- Mg2PdO4 in P4122: HSE06 calculated Eg (direct) 3.38 eV, calculated band-gap energy (incl. SOC) 3.35 eV
- triclinic (As4S6)(S8)3 in P1: r²SCAN+D4 calculated Eg (direct) 2.53 eV
- Sr6Ce2O9 in Cmcm: HSE06 calculated Eg (direct) 2.46 eV, calculated band-gap energy (incl. SOC) 2.28 eV
- orthorhombic MgInBO4 in Pnma: HSE06 calculated Eg (direct) 5.14 eV, calculated band-gap energy (incl. SOC) 5.06 eV
- triclinic GdBiV6O18 in P1: HSE06 calculated Eg (direct) 3.97 eV
- monoclinic Ca2BiI in C2/c: HSE06 calculated Eg (direct) 1.56 eV, calculated band-gap energy (incl. SOC) 1.18 eV
- monoclinic Bi3SbS6 in P2_1/m: HSE06 calculated Eg (direct) 1.88 eV
- LiDyO2 in Pnma: HSE06 (remark: 4f levels left out) calculated Eg (direct) 6.34 eV
- orthorhombic ordered BeSe0.5S0.5 in Pna2_1: HSE06 calculated Eg (direct) 4.52 eV, ρ 3.43 g/cm3, decomposition energy ΔEd (compound minus competing phases) 16 meV per atom
- tetragonal zirconium(IV) selenide in I4_1/amd: HSE06 calculated Eg (direct) 0.89 eV, calculated band-gap energy (incl. SOC) 0.51 eV, ρ 5.13 g/cm3, decomposition energy ΔEd (compound minus competing phases) 170 meV per atom; vs lab value: ZrSe2 (P-3m1): smallest direct gap = 1.61 eV, density = 5.47 g/cm³; ZrSe2 (phase not stated): band gap = 1.2 eV (single crystal, 298 K, indirect, E perpendicular to c, optical transmission)
- monoclinic lithium indate in P2: HSE06 calculated Eg (direct) 3.35 eV, calculated band-gap energy (incl. SOC) 3.07 eV; vs lab value: LiInO2 (tetragonal, I41/amd): band gap = 4.0 eV (powder, UV-vis diffuse reflectance)
- tetragonal InPaO4 in I4_1/a: HSE06 calculated Eg (direct) 4.68 eV, calculated band-gap energy (incl. SOC) 4.55 eV